TM run on Cd4MnSe4Te (space group I-4) (remark: doubtful: it includes the strain energy of another functional's geometry) finished: formation enthalpy = -0.45 eV per atom
DFT (LDA) run on α′-Ag3In (space group Pm-3m, cubic), +3.6% uniaxial strain along [111], other dimensions held finished: density of states within about 0.2 eV of the Fermi energy = 0.311 states/eV per atom, average Fermi velocity = 12.00 10⁵ m/s, total energy per atom referenced to zero strain = 12.62 meV atom⁻¹, uniaxial stress (tension positive) = 5.939 GPa
r2SCAN-L run on Cu1 Ru1 W2 (space group P4/mmm, tetragonal) finished: formation enthalpy = 0.21 eV per atom
DFT (r2SCAN) run on Ag2 Co1 S4 Sn1 (space group I-4, tetragonal), -0.5% biaxial strain in the (001) plane finished: relative change in the (001) interplanar spacing = 0.763 %
DFT (r2SCAN) run on Se4 Sn3 Te2 Zn3 (space group P3m1, trigonal) finished: volumetric mass density = 4.859 g cm⁻³, mean nearest-neighbour (NN) spacing = 2.630 Å, length of lattice vector a = 4.126 Å, c-axis lattice parameter = 26.04 Å, mean Sn-site bond distance (CN = 4) = 3.046 Å
evGW@r2SCAN run on Au1 Cs1 Hg1 O2 (space group Cmme, orthorhombic) finished: computed smallest valence-to-conduction band gap at the same k-point = 2.723 eV
PBEsol+DMFT run on FeSi2 (space group Fm-3m), +1.5% biaxial strain in the (111) plane finished: long-time d-shell moment in the paramagnet (maximum over sites) = 0.303 μ_B, highest instantaneous on-site magnetic moment of the d electrons = 1.609 μ_B, mass enhancement m*/m = 1.344
hybrid DFT (HSE06) run on Al1 Cu3 Pt4 (space group I4/mmm, tetragonal) finished: density of states within about 0.2 eV of the Fermi energy = 0.258 states/eV per atom
hybrid DFT (HSE06) run on Ca1 Se1 Te1 Zn1 (space group R3m, rhombohedral) (remark: doubtful) finished: directionally averaged hole effective mass (harmonic mean) = 0.913 m0
DFT (r2SCAN) run on monoclinic Cu2SiS3 (space group Cc) finished: cell volume per atom = 17.4 Å³ per atom
vdW-DF run on B3N2As (space group Fmm2) finished: density of states within about 0.2 eV of the Fermi energy = 0.098 states/eV per atom
DFT (PBEsol) run on Ruddlesden–Popper Sr3Ti2O7 (space group I4/mmm, tetragonal) finished: volumetric mass density = 5.115 g cm⁻³, mean nearest-neighbour (NN) spacing = 2.100 Å, length of lattice vector a = 3.887 Å, c-axis lattice parameter = 20.22 Å, mean distance between the Sr site and its first-shell neighbors = 2.652 Å [measured: a = 3.899, c = 20.315 Å (295 K, powder XRD)]
PET-OMat-S (machine-learned potential) run on Sc3IrRhPb (space group I4/mmm), I4/mmm order with 100% unlike pairs finished: cell volume per atom = 19.7 Å³ per atom
HSE06+D3(BJ) run on Se (space group C2221) finished: computed smallest valence-to-conduction band gap at the same k-point = 2.059 eV [measured: Se (P3221): smallest direct gap 1.95 eV (at an unstated temperature)]
DFT (PBEsol) run on B2 Ta3 (space group P4/mbm, tetragonal) finished: density of states within about 0.2 eV of the Fermi energy = 0.259 states/eV per atom, Voigt–Reuss–Hill shear modulus = 199.0 GPa, Hill-averaged Young's modulus = 481.4 GPa, elastic constant C11 = 565.0 GPa, elastic constant C12 = 120.6 GPa, elastic constant C13 = 155.9 GPa
PET-OMat-S (machine-learned potential) run on Br2 Cl2 Cs1 Y1 (space group R3m, rhombohedral) finished: frequency of the lowest Γ-point optical mode (negative values denote imaginary frequencies) = 26.50 1/cm
DFT (PBEsol) run on Mn2 Ni1 W1 (space group P4/mmm, tetragonal) finished: bulk modulus = 277 GPa
DFT (r2SCAN) run on Cr1 Cs1 S7 Sb2 (space group C2, monoclinic) finished: cell volume per atom = 30.5 Å³ per atom
PET-OMAD-S (machine-learned potential) run on MgAu5Ag2 (space group I4/mmm) finished: formation enthalpy = -0.23 eV per atom
DFT (PBEsol) run on Sr2CoN2O8 (space group C2/m) (remark: doubtful) finished: formation enthalpy = -1.24 eV per atom
rMS-RPBEl run on Al5 Co1 Ru4 (space group P4/mmm, tetragonal) (remark: doubtful: it includes the strain energy of another functional's geometry) finished: formation enthalpy = -0.68 eV per atom
vdW-DF run on SbGaO3 (space group P4mm) finished: directionally averaged hole effective mass (harmonic mean) = 0.597 m0
CAM-B3LYP run on C1 Ho2 N2 O2 (space group P-3m1, trigonal) finished: highest spin magnetic moment among all atomic sites = 3.939 μ_B
DFT (PBEsol) run on alpha-Ga2O3 (space group R-3c, rhombohedral) finished: frequency of the lowest Γ-point optical mode (negative values denote imaginary frequencies) = 150.9 1/cm, mean electronic dielectric constant ε∞ = 4.372, static refractive index n(0) averaged over directions = 2.091, birefringence (ne − no) = -0.030 [measured: electronic permittivity 3.69 (α, corundum); Ga2O3 (R-3c): refractive index 2.01 (film, 269 nm, at 633 nm, spectroscopic ellipsometry)]